First-principles data

| formula | symmetry | system | functional | remark | result | expt. |
|---|---|---|---|---|---|---|
| MgScAuCu | F-43m | on the lattice of MgScIrCu | DFT-PBEsol | - | density of states N(E) averaged over approximately E_F ± 0.2 eV 0.521 states/eV per atom; Fermi velocity averaged over the Fermi surface 6.130 10⁵ m/s; intraband plasma frequency ω_p (isotropic average) 5.899 eV; ρ_0λ averaged over transport directions 9.285 10⁻¹⁶ Ω m² | - |
| orthorhombic FeAs₂ | No. 58 | 2 GPa | PET-OMAD-S (machine-learned potential) | - | atomic volume 14.6 Å3/atom | FeAs2 (Pnnm) at ambient pressure: volume 15.19 Å³/atom (diffraction) |
| tetragonal CeSnO₄ | No. 123 | -3% (001) biaxial strain | hybrid DFT (HSE06) | - | strain along the (001) plane normal 1.465 % | - |
| rhombohedral NaLi₂Sb | No. 160 | with the lattice vectors of NaLi₂As | B3PW91 | - | computed band gap E_g 1.16 eV | - |
| Ga4In2As5Sb | P3m1 | - | DFT-PBEsol | - | softest optical mode frequency at q = 0 (negative if unstable) 23.80 cm^-1 | - |
| Ba4Pt | P2/m | - | DFT-PBEsol | - | atomic volume 50.5 Å3/atom | - |
| orthorhombic Ta₃Pt₄Cu | No. 47 | - | DFT (LDA) | - | density of states N(E) averaged over approximately E_F ± 0.2 eV 0.589 states/eV per atom | - |
| tetragonal HfSc₂Au | No. 123 | - | PET-OMat-S (machine-learned potential) | - | isotropic shear modulus μ (Hill approximation) 36.26 GPa; isotropic Young's modulus in the Voigt–Reuss–Hill (VRH) scheme 94.83 GPa; elastic constant C11 129.1 GPa; elastic constant C12 53.29 GPa; elastic constant C13 70.30 GPa; elastic constant C33 96.42 GPa | - |
| PtNiB2 | Pmn21 | - | PET-OMat-S (machine-learned potential) | - | B_0 203 GPa | - |
| cubic K₂YO₆I | No. 225 | +2% (001) biaxial strain | DFT-PBEsol | - | atomic volume 14.3 Å3/atom | - |
| tetragonal CdHgS₂ | No. 115 | - | HSE03 | - | computed band gap E_g 1.03 eV | - |
| cubic Cs₃SO₄Cl | No. 215 | - | DFT (r2SCAN) | without LO-TO splitting | highest phonon wavenumber at q = 0 (without LO–TO splitting) 1051 cm^-1 | - |